DFT results

At the DSH level, Al4PAs2Sb (P-42m) shows a calculated energy gap of 1.28 eV.
According to SevenNet-0 (machine-learned potential), HfVO4 (I41md) (remark: doubtful: the cell and its end members may not have kept one structure) has an enthalpy of mixing ΔH_mix from the P42/mnm end members VO2 and HfO2 of 22.45 meV/atom.
At the HSE03+SOC level, tetragonal BaPd2P2 (#123) shows a calculated energy gap of 0.00 eV.
According to r2SCAN meta-GGA, orthorhombic CdY2O4 (#63) has a mass per unit volume of 6.035 g cm⁻³, an average distance from each atom to its closest neighbor of 2.246 Å, a unit-cell edge length a of 3.284 Å, a lattice parameter b of 10.85 Å, a lattice constant c of 10.94 Å and an average of the 2 shortest interatomic distances from the Cd site of 2.265 Å.
At the mBEEF level, La2Ge2Se (R-3m) (at 4 GPa) shows a density of states N(E) averaged over approximately E_F ± 0.2 eV of 0.339 states/eV per atom.
At the N12-SX level, trigonal SrCd2O3 (#164) shows a calculated energy gap of 2.21 eV.
At the PBEsol on HSE06 bands + SOC level, alpha-AgGaO2 (R-3m) shows a direction-averaged μ_e at room temperature of 245.9 cm²/Vs, an in-plane (basal) electron mobility at room temperature of 192.7 cm²/Vs, a 300 K electron mobility along the crystallographic c-axis of 352.3 cm²/Vs, a Tr(μ_h)/3 at room temperature of 27.96 cm²/Vs, a hole drift mobility μ_p (⊥ c, T = 300 K) of 28.85 cm²/Vs and a hole drift mobility μ_p (∥ c, T = 300 K) of 26.19 cm²/Vs.
According to r2SCAN meta-GGA, hexagonal La2Pd2GeAs (#187) has a ΔE_f of -1.21 eV/atom.
According to HSE06 hybrid DFT, rhombohedral SrMgTe2 (#166) has a calculated energy gap of 2.46 eV.
At the optB88-vdW level, Pt3Pd6TlCd2 (C2/m) (remark: doubtful: it includes the strain energy of another functional's geometry) shows a ΔE_f of -0.16 eV/atom.
According to WC, trigonal Tl3ClBr2 (#164) (remark: doubtful) has an orientationally averaged effective hole mass (harmonic average) of 0.460 m₀.
According to PET-OMAD-S+D3(BJ) (machine-learned potential), tetragonal BeZnTe2 (#115) has an enthalpy of mixing ΔH_mix from the F-43m end members ZnTe and BeTe of 14.94 meV/atom.
At the DFT (PBEsol) level, cubic mercury telluride (#216) (at 2 GPa) shows an average volume per atom of 33.1 Å^3/atom. As measured, HgTe (F-43m) at ambient pressure has a volume of 33.85 Å³/atom (diffraction).
At the PET-OMAD-S (machine-learned potential) level, VCuAl2 (P4/mmm) shows a Voigt–Reuss–Hill shear modulus of 83.93 GPa, a Young's modulus (Voigt–Reuss–Hill average) of 207.1 GPa, an elastic constant C11 of 223.9 GPa, an elastic constant C12 of 92.09 GPa, an elastic constant C13 of 79.42 GPa and an elastic constant C33 of 218.8 GPa.
According to r2SCAN+D3(BJ), trigonal Zr3S5Te (#156) (at 1.5 GPa) has a ΔV/V_0 of -4.115 %.
At the r2SCAN meta-GGA level, Li2CdSiSe2STe (Cm) (+2.4% biaxial strain in the (001) plane, other dimensions held) shows an average distance from each atom to its closest neighbor of 2.379 Å, a smallest first-neighbour distance of tellurium of 2.536 Å and a distance from Te to its farthest first-shell neighbor of 2.870 Å.